According to HSE06@PBE, matlockite-type SrFBr in P4/nmm (strained +5.4% in shear between [001] and [110]) has a computed smallest direct gap of 6.328 eV. According to DFT (LDA), triclinic cesium strontium chloride in P1 has a computed smallest direct gap of 4.761 eV. At the HSE06@PBE level, monoclinic SnGeSSe in Pm shows a computed smallest direct gap of 1.328 eV. At the r²SCAN+rVV10 level, SnPtS2Se2 in P3m1 shows a computed smallest direct gap of 1.526 eV. According to DFT-PBE, In2GaAlO6 in R3 (+0.5% biaxial strain in the (11-20) plane) has a computed smallest direct gap of 2.280 eV. According to PBE+SOC, InAlSb2 in P-4m2 (at 4 GPa) has a computed smallest direct gap of 0.552 eV. At the HSE06@PBE level, rhombohedral Sn3PO4F3 in R3 (-0.5% biaxial strain parallel to (0001)) shows a computed smallest direct gap of 4.998 eV. Experiment gives unstrained Sn3PO4F3 (R3) a band gap of 4.31 eV (powder, 295 K, diffuse reflectance). At the optB88-vdW level, cubic potassium hexachlorostannate(IV) in Fm-3m shows a computed smallest direct gap of 2.387 eV. According to DFT-PBE, orthorhombic WTiO5 in Pmn21 (constrained to the HfWO5 lattice) has a computed smallest direct gap of 1.938 eV. According to PBE0@PBE, monoclinic GaInP2 in Cm (+1% biaxial strain parallel to (001)) has a computed smallest direct gap of 2.336 eV. In experiments on unstrained GaInP2 (alloy, F-43m), the band gap is 1.9 eV (295 K). According to RPBE, trigonal lanthanum yttrium oxide in P3m1 has a computed smallest direct gap of 4.442 eV. At the HSE06@PBE level, orthorhombic tridymite (SiO2) in C2221 (-1.2% biaxial strain in the (001) plane) shows a computed smallest direct gap of 7.407 eV. Experimentally, unstrained SiO2 (P42/mnm) has an optical gap of 8.75 eV (single crystal, 290 K, optical absorption threshold). According to DFT (LDA), monoclinic AlGa3In2N6 in Cm has a computed smallest direct gap of 1.069 eV. According to HSE06@PBE, rhombohedral rhodium sesquisulfide in R-3c (1.5 GPa) has a computed smallest direct gap of 1.332 eV. Experimentally, Rh2S3 (orthorhombic, Pbcn) at ambient pressure has a band gap of 0.8 eV (thermal gap). According to optB86b-vdW, hexagonal InBNP in P-6m2 has a computed smallest direct gap of 0.859 eV. According to DFT (LDA), trigonal ZnCdTe2 in P3m1 (-3% [11-20] uniaxial strain) has a computed smallest direct gap of 0.629 eV.